Relaxed structures from a DFT study of Cd on Y's site in YOF (R-3m)

They can include metastable forms and reference structures, such as a clean host or a free molecule. Learned potentials proposed many of the starting structures, and made any amorphous part.

A periodic cell (CdF22O22Y21, charge -5, atomic moments summing to 1.2 μB), relaxed in r2SCAN with forces of up to 0.19 eV/Å left:
66
Lattice="7.5924 -6.5752 0 -7.5924 -2.1917 6.2998 -1.8981 -7.6711 -6.2998" pbc="T T T"
F 0.132 -8.869 -5.669
Y -1.903 -9.851 -4.534
Y 1.964 -9.877 -4.535
Y 3.761 -13.173 -4.418
O -1.802 -7.701 -4.438
O 3.899 -10.841 -4.103
O 0.073 -10.934 -3.992
O 1.92 -7.693 -4.01
O 2.546 -12.438 -2.734
O -0.095 -13.204 -2.272
O -1.83 -10.008 -2.338
O 1.936 -9.802 -2.27
O 5.715 -9.772 -2.306
O 0.133 -6.488 -2.301
O 3.716 -6.597 -2.217
Cd -2.309 -7.416 -1.976
Y 0.068 -10.98 -1.751
Y 3.824 -10.977 -1.791
Y -5.689 -7.664 -1.793
Y -3.753 -10.84 -1.742
Y 1.834 -7.675 -1.693
Y 5.687 -7.583 -1.74
Y -0.045 -4.388 -1.696
F -5.622 -12.083 -0.673
F -1.857 -12.013 -0.654
F -7.532 -8.795 -0.661
F 3.792 -8.793 -0.682
F -0.016 -2.164 -0.669
F 0.057 -8.855 -0.634
F 1.949 -5.465 -0.61
F 1.684 -12.111 -0.454
F -4.115 -8.883 -0.478
F -1.855 -5.058 -0.417
F -1.809 -14.157 0.62
F 5.627 -7.735 0.645
F -3.747 -10.949 0.685
F 1.837 -7.709 0.66
F -1.94 -7.643 0.729
F -3.949 -4.402 0.673
F 3.834 -4.381 0.696
F 0.153 -4.316 0.734
F -0.049 -10.895 0.775
F -5.733 -7.632 0.83
Y -1.867 -12.028 1.719
Y 3.783 -8.831 1.715
Y -0.085 -8.705 1.747
Y -7.584 -8.739 1.772
Y -3.775 -8.712 1.795
Y -1.899 -5.554 1.808
Y -5.746 -5.447 1.799
Y 1.955 -5.447 1.778
O 3.673 -6.733 2.175
O -1.929 -9.87 2.296
O 1.84 -9.852 2.322
O -7.604 -6.53 2.336
O -3.869 -6.5 2.33
O 0.055 -6.523 2.253
O -1.92 -3.34 2.254
O -3.834 -2.262 3.973
O 0.064 -8.785 4.059
O -5.694 -5.485 4.089
O -1.872 -5.368 4.083
Y -3.72 -6.592 4.579
Y -0.071 -6.595 4.565
Y -5.675 -3.3 4.604
F -1.896 -7.663 5.738

A periodic cell (CdF22O22Y21, charge -3), relaxed in r2SCAN with forces of up to 0.12 eV/Å left:
66
Lattice="7.5924 -6.5752 0 -7.5924 -2.1917 6.2998 -1.8981 -7.6711 -6.2998" pbc="T T T"
F 0.03 -8.914 -5.677
Y 3.813 -13.18 -4.551
Y 1.89 -9.944 -4.592
Y -1.908 -9.867 -4.548
O -1.888 -7.678 -4.392
O 1.908 -7.833 -4.125
O 0.003 -10.992 -3.98
O 3.788 -10.998 -4.001
O 1.375 -5.788 -2.827
O -5.744 -9.869 -2.295
O -1.915 -9.903 -2.324
O 1.901 -9.891 -2.335
O 5.643 -9.833 -2.32
O -3.842 -6.565 -2.297
O -0.006 -13.171 -2.222
Cd -1.535 -7.442 -1.938
Y 1.876 -7.64 -1.791
Y 0.007 -4.442 -1.761
Y 3.785 -10.987 -1.734
Y -3.8 -10.928 -1.735
Y -0.019 -10.919 -1.72
Y -5.647 -7.667 -1.716
Y 5.69 -7.705 -1.712
F -5.688 -12.1 -0.718
F -1.92 -12.019 -0.728
F 1.875 -12.033 -0.658
F 3.715 -8.816 -0.671
F -0.063 -2.229 -0.672
F -3.969 -8.861 -0.576
F -7.6 -8.783 -0.61
F 0.245 -8.934 -0.524
F 1.892 -5.416 -0.471
F -1.966 -5.119 -0.496
F -1.961 -14.148 0.619
F -3.796 -11.036 0.659
F -0.06 -11.013 0.718
F 5.572 -7.735 0.664
F -5.741 -7.605 0.686
F 1.916 -7.622 0.735
F 3.821 -4.418 0.699
F -1.946 -7.64 0.817
F -3.937 -4.387 0.794
F 0.013 -4.377 0.784
Y -1.976 -12.028 1.727
Y 3.731 -8.788 1.742
Y -0.063 -8.747 1.734
Y -7.517 -8.718 1.778
Y -3.863 -8.745 1.765
Y -5.785 -5.507 1.809
Y -1.935 -5.486 1.758
Y 1.886 -5.497 1.809
O -7.766 -6.51 2.249
O -1.939 -9.84 2.289
O 1.811 -9.845 2.314
O -3.842 -6.56 2.324
O -0.012 -6.571 2.334
O 3.789 -6.595 2.325
O -1.956 -3.285 2.301
O -0.034 -8.755 4.048
O -1.937 -5.501 4.031
O -3.745 -8.834 4.057
O -5.75 -5.379 4.053
Y -3.93 -6.635 4.544
Y -0.047 -6.564 4.605
Y -5.73 -3.252 4.601
F -1.931 -7.691 5.628

A periodic cell (CdF44O44Y43, charge -3), relaxed in r2SCAN:
132
Lattice="-1.8981 -1.0959 12.5995 -11.3886 2.1917 -6.2998 3.7962 -10.9587 -6.2998" pbc="T T T"
O -7.624 -8.801 -10.412
O -5.567 -7.622 -8.612
O -7.563 -4.369 -8.605
Y -3.837 -8.78 -8.028
Y -5.706 -5.54 -8.03
Cd -8.092 -9.083 -7.816
F -1.861 -9.88 -6.975
F -9.457 -3.27 -6.973
F -3.75 -6.555 -6.929
F -7.603 -6.454 -6.924
F -3.744 -8.756 -5.597
F 0.023 -8.754 -5.615
F -5.644 -5.473 -5.59
F -1.839 -5.468 -5.597
F -9.498 -5.442 -5.564
F -7.513 -2.211 -5.649
F -9.446 1.081 -5.643
F -7.496 -8.726 -5.261
Y -5.667 -9.862 -4.582
Y -1.856 -9.876 -4.555
Y -7.569 -6.58 -4.581
Y -9.461 -3.276 -4.569
Y -5.648 -3.294 -4.582
Y -7.544 -0.003 -4.589
Y 1.903 -9.872 -4.547
Y -3.741 -6.575 -4.549
Y 0.043 -6.578 -4.549
O 1.948 -7.61 -4.052
O -9.374 -1.112 -4.081
O -1.857 -7.681 -3.989
O -5.595 -7.636 -3.969
O -7.552 -4.372 -4.02
O -3.742 -4.38 -4.012
O -5.636 -1.101 -4.033
O 1.563 -9.647 -2.421
O -11.339 -0.417 -2.443
O -5.664 -9.867 -2.3
O -1.864 -9.877 -2.276
O -7.573 -6.585 -2.306
O -3.739 -6.567 -2.261
O 0.023 -6.559 -2.283
O -9.45 -3.31 -2.313
O -5.66 -3.299 -2.315
O -1.861 -3.289 -2.29
O -7.534 -0.015 -2.32
O -3.771 0.008 -2.299
Y -9.478 -7.675 -1.751
Y -7.565 -4.393 -1.759
Y -9.456 -1.112 -1.752
Y -5.667 -1.092 -1.765
Y -5.663 -7.675 -1.736
Y -1.844 -7.689 -1.717
Y 1.915 -7.67 -1.73
Y -3.756 -4.386 -1.748
Y 0.034 -4.382 -1.726
Y -1.86 -1.082 -1.737
F -7.566 -8.767 -0.701
F -3.775 -8.777 -0.695
F -9.472 -5.47 -0.712
F -5.689 -5.494 -0.715
F -1.855 -5.467 -0.672
F -7.553 -2.225 -0.709
F -3.791 -2.207 -0.744
F 0.033 -2.189 -0.717
F -0.033 -8.657 -0.597
F -9.366 0.996 -0.631
F -7.585 -4.404 0.646
F -3.818 -4.424 0.639
F -5.711 -1.123 0.641
F -1.917 -1.128 0.625
F -0.081 -10.784 0.742
F -9.477 -7.66 0.656
F -5.668 -7.677 0.684
F -1.94 -7.647 0.717
F 0.032 -4.382 0.684
F -9.438 -1.133 0.716
Y -9.464 -5.489 1.72
Y -5.707 -5.514 1.733
Y -11.342 -2.213 1.744
Y -7.573 -2.204 1.719
Y -3.805 -2.214 1.66
Y 0.015 -2.207 1.739
Y -7.636 -8.816 1.8
Y -3.807 -8.767 1.757
Y -0.004 -8.728 1.757
Y -1.9 -5.456 1.754
O -5.727 -3.339 2.244
O -1.943 -3.3 2.22
O -3.817 -0.056 2.217
O -5.672 -9.891 2.273
O -1.921 -9.84 2.331
O 1.873 -9.837 2.294
O -7.598 -6.582 2.273
O -3.794 -6.571 2.31
O -0.004 -6.533 2.307
O -9.447 -3.305 2.289
O -11.36 -0.04 2.294
O -7.547 -0.009 2.295
O -3.853 -2.243 3.837
O -3.806 -8.762 4.029
O 0 -8.742 4.03
O -5.692 -5.5 3.999
O -1.903 -5.462 4.031
O -11.342 -2.204 4.025
O -7.566 -2.199 3.992
Y -5.666 -3.303 4.535
Y -11.367 0.006 4.548
Y -1.899 -9.853 4.572
Y -3.798 -6.573 4.575
Y 0.011 -6.536 4.571
Y -9.448 -3.307 4.56
Y -1.923 -3.231 4.571
Y -3.757 -0.079 4.575
Y -7.557 -0.008 4.556
F 0.014 -10.955 5.587
F -1.891 -7.666 5.616
F -7.546 -4.392 5.61
F -3.811 -4.409 5.609
F -9.439 -1.097 5.601
F -5.708 -1.122 5.601
F 0.095 -4.457 5.673
F -3.088 -1.793 6.081
F 0.014 -6.583 6.98
F -1.771 -3.453 7.034
F -5.658 -3.293 6.992
F -7.543 0.011 6.974
Y -1.877 -1.092 7.941
Y -3.737 -4.36 8.024
Y -5.636 -1.083 8.021
O -1.862 -5.501 8.628
O -3.77 -2.192 8.634
O -1.865 -1.089 10.282

A periodic cell (CdF44O44Y43, charge -3), relaxed in r2SCAN:
132
Lattice="-1.8981 -1.0959 12.5995 -11.3886 2.1917 -6.2998 3.7962 -10.9587 -6.2998" pbc="T T T"
O -7.579 -8.753 -10.696
O -7.621 -4.355 -8.635
Cd -7.209 -8.535 -8.256
Y -3.825 -8.709 -8.095
Y -5.66 -5.529 -8.093
F -1.928 -9.888 -6.982
F -9.504 -3.295 -6.968
F -3.794 -6.533 -6.797
F -7.631 -6.234 -6.817
F -9.443 0.977 -5.697
F -0.031 -8.773 -5.613
F -3.751 -8.717 -5.552
F -1.884 -5.461 -5.572
F -7.602 -2.24 -5.626
F -7.599 -8.755 -5.493
F -9.607 -5.462 -5.543
F -5.659 -5.466 -5.527
Y -1.908 -9.862 -4.555
Y 1.92 -9.87 -4.559
Y -5.713 -9.848 -4.579
Y -7.61 -6.588 -4.573
Y -5.705 -3.322 -4.565
Y -7.599 -0.075 -4.604
Y -3.799 -6.574 -4.515
Y -0.023 -6.575 -4.542
Y -9.529 -3.297 -4.548
O -5.692 -7.663 -3.97
O -1.895 -7.667 -3.96
O 1.855 -7.655 -4.018
O -7.627 -4.388 -3.996
O -3.791 -4.375 -3.967
O -9.502 -1.123 -4.026
O -5.674 -1.136 -4.024
O -7.577 -0.025 -2.352
O -5.703 -9.864 -2.272
O -1.896 -9.87 -2.278
O 1.863 -9.833 -2.322
O -7.615 -6.578 -2.268
O -0.012 -6.577 -2.256
O -9.527 -3.269 -2.287
O -5.726 -3.301 -2.293
O -1.916 -3.289 -2.274
O -11.397 -0.033 -2.328
O -3.808 -0.018 -2.292
O -3.803 -6.577 -2.237
Y -5.729 -1.092 -1.752
Y -9.511 -7.667 -1.719
Y -5.71 -7.672 -1.723
Y -1.895 -7.686 -1.697
Y 1.924 -7.7 -1.735
Y -7.631 -4.371 -1.731
Y -3.822 -4.379 -1.708
Y -0.01 -4.392 -1.71
Y -1.904 -1.1 -1.732
Y -9.516 -1.038 -1.75
F -7.599 -8.768 -0.658
F -3.807 -8.784 -0.664
F -0.021 -8.77 -0.665
F -5.729 -5.468 -0.676
F -1.914 -5.476 -0.663
F -9.535 -5.419 -0.719
F -7.608 -2.164 -0.694
F -3.85 -2.216 -0.707
F -0.036 -2.199 -0.704
F -9.218 0.926 -0.533
F -5.691 -7.651 0.641
F -9.564 -7.563 0.61
F -2 -1.147 0.642
F -0.039 -10.925 0.72
F -1.93 -7.675 0.708
F -3.831 -4.398 0.692
F -0.021 -4.39 0.688
F -7.627 -4.329 0.652
F -9.533 -1.161 0.727
F -5.715 -1.096 0.684
Y -7.514 -8.713 1.749
Y -9.565 -5.443 1.708
Y -7.611 -2.19 1.73
Y -3.825 -2.199 1.73
Y -0.001 -2.16 1.738
Y -3.886 -8.769 1.8
Y -0.044 -8.764 1.758
Y -5.756 -5.534 1.791
Y -1.938 -5.463 1.766
Y -11.406 -2.179 1.754
O -5.687 -10.033 2.172
O -7.743 -6.475 2.19
O -1.935 -9.87 2.305
O 1.861 -9.85 2.31
O -3.804 -6.565 2.295
O -0.058 -6.56 2.322
O -9.513 -3.264 2.301
O -5.724 -3.293 2.272
O -1.928 -3.284 2.28
O -11.396 -0.005 2.309
O -7.606 0.004 2.296
O -3.813 -0.009 2.281
O -6.169 -7.943 3.409
O -0.026 -8.761 4.027
O -1.962 -5.473 4.031
O -5.717 -5.373 4.037
O -11.402 -2.196 4.032
O -7.591 -2.193 4.005
O -3.813 -2.19 3.981
O -3.73 -8.823 4.053
Y -3.922 -6.626 4.539
Y -1.899 -9.886 4.587
Y -0.06 -6.547 4.573
Y -9.492 -3.315 4.558
Y -5.694 -3.255 4.569
Y -1.889 -3.24 4.562
Y -11.397 -0.002 4.584
Y -7.59 -0.001 4.57
Y -3.732 0.002 4.56
F -0.021 -10.981 5.603
F -1.92 -7.669 5.638
F -7.614 -4.401 5.62
F -3.812 -4.369 5.642
F -0.027 -4.373 5.616
F -9.448 -1.133 5.576
F -5.671 -1.102 5.617
F -2.04 -1.172 5.695
F -0.054 -6.536 6.985
F -5.703 -3.301 6.99
F -1.896 -3.324 7.027
F -7.551 -0.039 6.955
Y -3.8 -4.384 8.041
Y -5.703 -1.094 8.033
Y -1.889 -1.074 8.011
O -1.912 -5.483 8.632
O -3.798 -2.19 8.591
O -1.902 -1.091 10.314

A periodic cell (CdF44O44Y43, charge -1), relaxed in r2SCAN:
132
Lattice="-1.8981 -1.0959 12.5995 -11.3886 2.1917 -6.2998 3.7962 -10.9587 -6.2998" pbc="T T T"
O -7.591 -8.771 -10.469
O -5.664 -7.66 -8.59
O -7.59 -4.377 -8.6
Cd -7.59 -8.773 -8.073
Y -3.821 -8.774 -8.022
Y -5.709 -5.505 -8.024
F -1.896 -9.872 -6.975
F -3.786 -6.572 -6.963
F -9.482 -3.29 -6.973
F -7.588 -6.467 -6.93
F -7.593 -8.769 -5.58
F -3.769 -8.751 -5.586
F -0.002 -8.768 -5.608
F -9.52 -5.472 -5.587
F -5.664 -5.475 -5.586
F -1.89 -5.481 -5.598
F -7.586 -2.197 -5.611
F -9.448 1.065 -5.637
Y -5.7 -9.862 -4.581
Y -1.891 -9.869 -4.552
Y 1.909 -9.875 -4.554
Y -7.594 -6.59 -4.58
Y -3.787 -6.579 -4.551
Y -9.493 -3.286 -4.555
Y -5.691 -3.297 -4.561
Y -7.588 -0.005 -4.566
Y 0.01 -6.584 -4.545
O -5.686 -7.67 -4
O -1.886 -7.674 -3.99
O 1.904 -7.674 -4.004
O -7.594 -4.386 -4.01
O -3.786 -4.384 -3.995
O -9.482 -1.096 -4.01
O -5.684 -1.105 -4.013
O -5.69 -9.864 -2.288
O -1.895 -9.866 -2.281
O 1.873 -9.855 -2.286
O -7.592 -6.581 -2.288
O -3.789 -6.579 -2.276
O 0.006 -6.584 -2.273
O -9.492 -3.286 -2.288
O -5.696 -3.296 -2.291
O -1.891 -3.294 -2.279
O -11.389 -0.036 -2.292
O -7.577 -0.009 -2.304
O -3.793 -0.002 -2.284
Y -9.492 -7.672 -1.73
Y -5.694 -7.675 -1.734
Y -1.889 -7.679 -1.721
Y 1.919 -7.698 -1.72
Y -7.598 -4.387 -1.74
Y -3.794 -4.388 -1.729
Y 0.009 -4.395 -1.722
Y -9.498 -1.074 -1.729
Y -5.696 -1.1 -1.738
Y -1.889 -1.097 -1.731
F -7.59 -8.772 -0.686
F -3.795 -8.771 -0.675
F -0.008 -8.768 -0.665
F -9.493 -5.462 -0.693
F -5.696 -5.482 -0.683
F -1.896 -5.482 -0.673
F -7.588 -2.196 -0.684
F -3.809 -2.206 -0.696
F 0.002 -2.193 -0.683
F -9.394 1.037 -0.633
F -0.024 -10.942 0.713
F -5.694 -7.671 0.687
F -1.905 -7.67 0.7
F -9.487 -7.627 0.663
F -7.594 -4.388 0.682
F -3.801 -4.393 0.688
F 0.001 -4.387 0.69
F -9.493 -1.127 0.707
F -5.695 -1.103 0.687
F -1.942 -1.122 0.664
Y -7.603 -8.778 1.745
Y -9.49 -5.483 1.738
Y -5.702 -5.488 1.745
Y -11.386 -2.198 1.747
Y -7.595 -2.196 1.736
Y -3.799 -2.199 1.735
Y 0.001 -2.182 1.744
Y -3.804 -8.771 1.752
Y -0.007 -8.764 1.751
Y -1.903 -5.474 1.752
O -5.69 -9.871 2.292
O -1.909 -9.863 2.306
O 1.887 -9.859 2.3
O -7.596 -6.575 2.293
O -3.801 -6.577 2.302
O -0.009 -6.569 2.305
O -9.488 -3.291 2.296
O -5.702 -3.3 2.287
O -1.905 -3.29 2.293
O -11.385 -0.01 2.299
O -7.588 -0.005 2.292
O -3.798 -0.011 2.293
O -3.8 -8.766 4.023
O -0.007 -8.764 4.022
O -5.693 -5.486 4.016
O -1.903 -5.479 4.022
O -11.386 -2.198 4.022
O -7.586 -2.198 4.008
O -3.808 -2.207 3.995
Y -1.905 -9.863 4.576
Y -3.799 -6.575 4.577
Y -0.003 -6.568 4.573
Y -9.485 -3.298 4.567
Y -5.692 -3.297 4.565
Y -1.89 -3.267 4.576
Y -11.383 -0.001 4.569
Y -7.587 -0.004 4.562
Y -3.769 -0.012 4.575
F 0 -10.96 5.616
F -1.9 -7.671 5.629
F -7.591 -4.388 5.622
F -3.8 -4.387 5.628
F 0.001 -4.394 5.631
F -9.468 -1.11 5.605
F -5.694 -1.107 5.622
F -1.997 -1.158 5.67
F -0.002 -6.58 6.995
F -5.69 -3.296 6.991
F -1.891 -3.322 7.014
F -7.584 -0.003 6.987
Y -3.786 -4.387 8.047
Y -5.688 -1.098 8.041
Y -1.887 -1.092 8.021
O -1.894 -5.492 8.61
O -3.795 -2.196 8.594
O -1.893 -1.097 10.311

A periodic cell (CdF44O44Y43, charge +1), relaxed in r2SCAN:
132
Lattice="-1.8981 -1.0959 12.5995 -11.3886 2.1917 -6.2998 3.7962 -10.9587 -6.2998" pbc="T T T"
O -7.675 -8.724 -10.416
O -5.621 -7.695 -8.599
O -7.54 -4.35 -8.608
Y -3.757 -8.784 -8.03
Y -5.685 -5.526 -8.034
Cd -7.325 -8.93 -7.735
F -1.887 -9.88 -6.981
F -7.693 -6.56 -7.001
F -3.77 -6.579 -6.977
F -9.457 -3.27 -6.987
F -0.036 -8.744 -5.658
F -3.745 -8.749 -5.574
F -9.582 -5.459 -5.622
F -5.704 -5.517 -5.634
F -1.877 -5.491 -5.612
F -7.572 -2.204 -5.619
F -7.55 -8.794 -5.512
F -9.593 1.147 -5.525
Y 1.786 -9.802 -4.823
Y -7.579 -6.587 -4.577
Y -3.787 -6.581 -4.58
Y -5.69 -3.301 -4.573
Y -7.584 -0.015 -4.558
Y -5.671 -9.88 -4.52
Y -1.912 -9.864 -4.536
Y -0.002 -6.555 -4.543
Y -9.482 -3.302 -4.546
O -5.675 -7.672 -3.995
O -1.87 -7.674 -3.996
O -7.596 -4.405 -4.025
O -3.793 -4.395 -4.02
O -9.475 -1.119 -4.015
O -5.69 -1.109 -4.014
O 1.865 -7.729 -3.944
O 2.824 -10.395 -3.027
O -5.691 -9.867 -2.262
O -7.58 -6.58 -2.298
O -3.778 -6.581 -2.302
O -9.474 -3.3 -2.286
O -5.69 -3.305 -2.3
O -1.899 -3.296 -2.299
O -11.345 -0.065 -2.289
O -7.571 -0.015 -2.308
O -3.797 -0.013 -2.297
O -1.911 -9.872 -2.232
O 0.004 -6.551 -2.242
Y -1.913 -7.654 -1.758
Y -1.899 -1.116 -1.764
Y -9.459 -7.671 -1.75
Y -5.687 -7.668 -1.733
Y 1.976 -7.501 -1.707
Y -7.582 -4.395 -1.736
Y -3.796 -4.391 -1.739
Y -0.006 -4.358 -1.728
Y -9.458 -1.121 -1.722
Y -5.687 -1.112 -1.737
F 0.587 -9.109 -1.147
F -7.588 -8.764 -0.674
F -3.805 -8.737 -0.67
F -9.483 -5.479 -0.689
F -5.681 -5.49 -0.689
F -1.912 -5.491 -0.657
F -7.563 -2.196 -0.669
F -3.805 -2.208 -0.696
F -0.011 -2.195 -0.674
F -9.298 0.988 -0.567
F -1.683 -7.823 0.539
F -0.066 -10.898 0.681
F -9.515 -7.653 0.657
F -5.698 -7.668 0.7
F -7.591 -4.403 0.686
F -3.795 -4.371 0.694
F 0.017 -4.392 0.689
F -9.486 -1.14 0.723
F -5.66 -1.082 0.721
F -1.941 -1.09 0.656
Y -3.776 -8.788 1.714
Y -9.474 -5.484 1.727
Y -5.675 -5.488 1.721
Y -1.878 -5.473 1.737
Y -11.373 -2.194 1.746
Y -7.59 -2.202 1.74
Y -3.796 -2.203 1.725
Y 0.025 -8.78 1.792
Y -7.528 -8.734 1.758
Y 0.001 -2.264 1.767
O -3.733 -6.605 2.237
O -5.655 -9.873 2.269
O -1.902 -9.864 2.308
O 1.913 -9.87 2.284
O -7.587 -6.58 2.289
O -0.011 -6.572 2.316
O -9.482 -3.299 2.3
O -5.701 -3.307 2.289
O -1.893 -3.296 2.285
O -11.383 -0.012 2.315
O -7.576 -0.008 2.316
O -3.764 0.052 2.36
O -3.79 -8.764 3.999
O 0.012 -8.77 4.01
O -5.673 -5.525 3.985
O -1.891 -5.466 4.018
O -3.808 -2.267 3.983
O -11.383 -2.192 4.022
O -7.587 -2.191 4.024
Y -1.919 -9.86 4.532
Y -3.772 -6.585 4.556
Y 0.004 -6.572 4.582
Y -5.705 -3.353 4.561
Y -9.464 -3.261 4.57
Y -1.871 -3.284 4.579
Y -3.909 -0.16 4.598
Y -11.402 0.001 4.579
Y -7.608 -0.002 4.59
F -0.01 -10.959 5.529
F -1.883 -7.67 5.61
F -7.569 -4.413 5.612
F -3.799 -4.401 5.623
F 0.015 -4.42 5.641
F -5.686 -1.154 5.604
F -1.973 -1.024 5.603
F -9.525 -1.075 5.652
F 0.006 -6.621 7.024
F -5.693 -3.3 6.986
F -1.883 -3.272 6.968
F -7.558 -0.014 6.969
Y -3.797 -4.393 8.017
Y -5.698 -1.109 8.043
Y -1.885 -1.104 8.027
O -1.894 -5.475 8.598
O -3.788 -2.193 8.566
O -1.898 -1.101 10.306

A periodic cell (CdF44O44Y43, atomic moments summing to 0.8 μB), relaxed in r2SCAN:
132
Lattice="-1.8981 -1.0959 12.5995 -11.3886 2.1917 -6.2998 3.7962 -10.9587 -6.2998" pbc="T T T"
O -7.592 -8.766 -10.353
O -5.692 -7.675 -8.621
O -7.59 -4.374 -8.607
Cd -7.586 -8.773 -7.998
Y -3.805 -8.785 -8.023
Y -5.71 -5.484 -8.024
F -1.897 -9.87 -6.981
F -3.807 -6.585 -6.991
F -9.479 -3.292 -6.978
F -7.586 -6.469 -6.946
F -7.59 -8.768 -5.624
F -3.775 -8.753 -5.6
F -0.012 -8.761 -5.609
F -9.509 -5.475 -5.596
F -5.664 -5.471 -5.597
F -1.9 -5.481 -5.612
F -7.585 -2.197 -5.611
F -9.537 1.118 -5.587
Y -5.7 -9.861 -4.582
Y -1.91 -9.863 -4.556
Y 1.834 -9.825 -4.57
Y -7.586 -6.586 -4.581
Y -3.79 -6.574 -4.559
Y -0.004 -6.567 -4.556
Y -9.479 -3.305 -4.553
Y -5.684 -3.293 -4.56
Y -7.581 -0.009 -4.566
O -5.688 -7.672 -4.009
O -1.891 -7.67 -3.997
O 1.896 -7.664 -4.015
O -7.584 -4.39 -4.006
O -3.785 -4.383 -3.998
O -9.48 -1.11 -4.012
O -5.685 -1.1 -4.01
O -5.691 -9.864 -2.293
O -1.894 -9.87 -2.284
O 1.91 -9.869 -2.319
O -7.588 -6.579 -2.291
O -3.789 -6.578 -2.286
O 0.012 -6.579 -2.282
O -9.482 -3.292 -2.28
O -5.685 -3.289 -2.283
O -1.891 -3.29 -2.285
O -11.386 -0.004 -2.321
O -7.577 -0.009 -2.306
O -3.789 -0.003 -2.288
Y -9.484 -7.673 -1.736
Y -5.689 -7.673 -1.742
Y -1.886 -7.677 -1.73
Y 1.922 -7.677 -1.723
Y -7.585 -4.39 -1.732
Y -3.787 -4.388 -1.73
Y 0.007 -4.39 -1.732
Y -9.48 -1.082 -1.724
Y -5.683 -1.099 -1.734
Y -1.887 -1.097 -1.735
F -7.576 -8.766 -0.681
F -3.792 -8.768 -0.68
F 0.021 -8.78 -0.691
F -9.487 -5.496 -0.672
F -5.689 -5.482 -0.682
F -1.891 -5.484 -0.677
F -7.586 -2.189 -0.684
F -3.773 -2.186 -0.671
F 0.006 -2.205 -0.682
F -9.401 1.043 -0.65
F -0.016 -10.944 0.702
F -9.484 -7.72 0.704
F -5.681 -7.664 0.689
F -1.888 -7.678 0.69
F -7.589 -4.383 0.685
F -3.794 -4.387 0.69
F 0.008 -4.4 0.694
F -9.493 -1.119 0.699
F -5.692 -1.098 0.689
F -1.851 -1.073 0.71
Y -3.784 -8.771 1.742
Y 0.005 -8.769 1.744
Y -7.522 -8.731 1.732
Y -9.488 -5.473 1.732
Y -5.687 -5.47 1.741
Y -1.899 -5.492 1.747
Y 0.004 -2.272 1.735
Y -11.386 -2.192 1.738
Y -7.596 -2.19 1.737
Y -3.798 -2.195 1.735
O -5.681 -9.867 2.284
O -1.898 -9.862 2.301
O 1.902 -9.865 2.295
O -7.584 -6.568 2.287
O -3.794 -6.579 2.297
O -0.001 -6.576 2.305
O -9.489 -3.29 2.293
O -5.697 -3.287 2.291
O -1.901 -3.299 2.287
O -11.389 -0.001 2.293
O -7.594 0 2.292
O -3.803 0 2.289
O -3.798 -8.772 4.017
O 0.004 -8.768 4.016
O -5.695 -5.48 4.012
O -1.901 -5.478 4.02
O -11.385 -2.192 4.012
O -7.595 -2.19 4.014
O -3.804 -2.202 3.993
Y -1.899 -9.863 4.567
Y -3.8 -6.579 4.572
Y 0.001 -6.571 4.572
Y -9.49 -3.286 4.567
Y -5.698 -3.291 4.568
Y -1.902 -3.273 4.578
Y -11.384 0.003 4.562
Y -7.591 0.002 4.566
Y -3.78 -0.02 4.576
F -0.007 -10.955 5.622
F -1.898 -7.672 5.621
F -7.595 -4.386 5.616
F -3.798 -4.382 5.618
F 0.003 -4.371 5.61
F -9.505 -1.087 5.63
F -5.688 -1.103 5.616
F -1.986 -1.15 5.653
F 0.001 -6.57 6.986
F -5.69 -3.291 6.988
F -1.892 -3.314 7
F -7.584 -0.004 6.985
Y -3.791 -4.382 8.041
Y -5.686 -1.098 8.037
Y -1.89 -1.093 8.018
O -1.897 -5.485 8.6
O -3.789 -2.192 8.593
O -1.892 -1.096 10.316
